DFT results

Sr2MnGaO5 (space group Pmn2_1, no. 31) / r2SCAN meta-GGA / V/N: 13.7 Å³ per atom [experiment: Sr2MnGaO5 (Ima2): volume 13.32 Å³/atom (diffraction)]
cubic BaCeO3 / DD-r2SCANH with spin-orbit coupling / Eg^dir − Eg (DD-r2SCANH): 0.24 eV
KMnBO3 (space group P2_13, no. 198) / r2SCAN+U / E_f: -2.34 eV/atom
ScTaCo2Sb2 (space group I-42d, no. 122) / DFT (PBE) / density: 8.99 g/cc / E_coh: 5.21 eV/atom
Ca2UO4 (space group Pbam, no. 55) / r2SCAN+U / V/N: 14.6 Å³ per atom
Al2Si3O8F2 (space group Cm, no. 8) / DD-r2SCANH / calculated band gap: 10.89 eV
MgH2 (space group Pbca, no. 61) / r2SCAN meta-GGA / magnetic moment: 0.00 μ_B/atom
InSBr (space group Pmmn, no. 59) / HSE06 hybrid DFT / calculated band gap: 2.72 eV